Computed values

1. Br₃Hg₂I [C2]: r2SCAN+rVV10 V/N 34.5 Å³/atom
2. Ge₂O₆Si [P-31m]: DFT-r2SCAN V/N 8.6 Å³/atom
3. Pd5HgSe [P4/mmm]: DFT-PBEsol V/N 16.1 Å³/atom
4. Ca₂MgO₇Si₂ [P-42₁m]: DFT-r2SCAN V/N 12.7 Å³/atom [observed: volume 12.81 Å³/atom (297 K, diffraction)]
5. ThPd2Ge2 [I4/mmm]: DFT-r2SCAN V/N 18.9 Å³/atom
6. LaSiTc [P4/nmm]: DFT-r2SCAN V/N 22.0 Å³/atom
7. CsO₂Sc [I-42d]: r2SCAN+rVV10 V/N 20.3 Å³/atom
8. BiRbSr [Pnma]: r2SCAN+rVV10 V/N 43.2 Å³/atom
9. CI₃O₂Sb [P4/mmm]: r2SCAN+rVV10 V/N 30.7 Å³/atom
10. OsSn₂Zr₅ [I4/mcm]: r2SCAN+rVV10 V/N 21.8 Å³/atom
11. LuNbN2 [P63/mmc]: DFT-r2SCAN V/N 11.7 Å³/atom
12. I₃Pt [C2/c]: r2SCAN+rVV10 V/N 33.2 Å³/atom
13. LiBr₃·2H₂O [P2/m]: r2SCAN+rVV10 V/N 17.0 Å³/atom
14. KNaTa2O6 [R3]: DFT-r2SCAN V/N 12.5 Å³/atom
15. Br₆Cs₂InNa [Fm-3m]: r2SCAN+rVV10 V/N 33.7 Å³/atom
16. LuCl3 [R-3]: HSE06+D3 V/N 27.9 Å³/atom